Computed values

When cubic antiperovskite Mg3NSb (at 2 GPa) is calculated with DFT-HSE06, the volume per atom is 16.0 Å3/atom.

When rocksalt ZrN (Fm-3m) is calculated with DFT (LDA), the volume per atom is 11.6 Å3/atom. Measurements on it find a volume of 11.99 Å³/atom (diffraction).

We ran DFT-PBEsol on Sr2Ni4SiGe3 (Amm2) and found that its volume per atom is 17.0 Å3/atom.

We ran DFT-r2SCAN on Hg2GeTe4 (I-4) and found that its volume per atom is 33.6 Å3/atom.

We ran SevenNet-0 (machine-learned potential) on Ca2AuO2Br (R-3m) (-3% biaxial strain in the (0001) plane) and found that its volume per atom is 19.8 Å3/atom.

We ran r2SCAN+SOC on HfZn (P4/mmm) and found that its volume per atom is 17.6 Å3/atom.

When Te2Se (R3m) is calculated with DFT (LDA), the volume per atom is 29.3 Å3/atom.

When Hf3TaCN3 (Pmm2) is calculated with optB88-vdW, the volume per atom is 11.6 Å3/atom.